According to PBEsol, YIn2N3 (space group Immm) has a cell parameter a of 3.341 Å, a unit-cell parameter b of 4.790 Å, a lattice constant c of 9.819 Å, a calculated density of 7.620 g/cc, an average nearest-neighbor distance ⟨dNN⟩ of 2.319 Å and a closest atom–atom distance of 2.300 Å.
At the PBEsol level, N replacing O (N_O) (3-fold site) in MgV₂O₆ (magnesium metavanadate) (space group C2/m, no. 12) (5.56% N doping) shows a cell parameter a of 10.00 Å, a unit-cell parameter b of 3.459 Å, a lattice constant c of 7.044 Å, an average distance from the dopant site to its nearest neighbor of 1.732 Å and a volumetric strain based on volume per atom of 2.147 %.
According to PBE, α′-CoFe has a cell parameter a of 2.841 Å, a calculated density of 8.308 g/cc, an average nearest-neighbor distance ⟨dNN⟩ of 2.461 Å and a closest atom–atom distance of 2.461 Å. As measured, it has a = 2.856 Å (wairauite) and a density of 8.2 g/cm³ (wairauite).
At the LDA level, W replacing Ta (W_Ta) (site 2 of 3) in VTa₃Si₄ (space group Pmm2, no. 25) (8.33% W doping) shows a cell parameter a of 3.116 Å, a unit-cell parameter b of 7.881 Å, a lattice constant c of 4.784 Å, a mean dopant-site bond length (CN = 12) of 2.761 Å and a volumetric strain based on volume per atom of -0.509 %.
According to PBEsol, TiMoN2 (space group P-3m1) has a cell parameter a of 2.833 Å, a lattice constant c of 5.531 Å, a calculated density of 7.421 g/cc, an average nearest-neighbor distance ⟨dNN⟩ of 2.128 Å and a closest atom–atom distance of 2.114 Å.
At the PBE level, P substituting for Te (site 4 of 5) in Pb4Zn2SeTe5 (space group Pm) (20% P) shows a cell parameter a of 7.565 Å, a unit-cell parameter b of 4.399 Å, a lattice constant c of 11.93 Å, a mean dopant-site bond length (CN = 4) of 2.868 Å and a volumetric strain based on volume per atom of -6.345 %.
At the PBE level, In5P4As (space group Imm2) shows a cell parameter a of 4.247 Å, a unit-cell parameter b of 21.23 Å, a lattice constant c of 5.999 Å, a calculated density of 4.745 g/cc, an average nearest-neighbor distance ⟨dNN⟩ of 2.589 Å and a closest atom–atom distance of 2.579 Å.
At the PBE level, Ga substituting for Pb in PbSnSTe (space group R3m) (25% Ga) shows a cell parameter a of 4.355 Å, a lattice constant c of 21.30 Å, a mean dopant-site bond length (CN = 6) of 2.952 Å and a volumetric strain based on volume per atom of -2.378 %.
At the PBE level, a (010) surface slab of HfWO₄ (~10 Å slab cut parallel to the {110} planes of the tetragonal parent structure) shows a cell parameter a of 3.062 Å, a unit-cell parameter b of 6.820 Å, an average nearest-neighbor distance ⟨dNN⟩ of 1.998 Å and an out-of-plane distance between the outermost atoms of 9.528 Å.
According to PBE+D3(BJ), ZrSnS₂Se₂ (space group Pm, no. 6) has a cell parameter a of 5.913 Å, a unit-cell parameter b of 3.696 Å, a lattice constant c of 6.538 Å, a calculated density of 5.024 g/cc, an average nearest-neighbor distance ⟨dNN⟩ of 2.587 Å and a ∠(a, c) of the conventional cell of 92.06 degrees.
At the r2SCAN level, Ba₅Si₃ (space group P4/ncc, no. 130) shows a cell parameter a of 8.525 Å and a lattice constant c of 16.53 Å. Experiment gives Ba5Si3 (P4/ncc) a = 8.436, c = 16.535 Å (diffraction).
At the PBEsol level, Nb replacing Hf (Nb_Hf) in Hf₂CO (space group R3̄m, no. 166) (1-in-14 replacement) shows a cell parameter a of 3.219 Å, a lattice constant c of 15.83 Å, a mean dopant-site bond length (CN = 6) of 2.308 Å and a volumetric strain based on volume per atom of -0.452 %.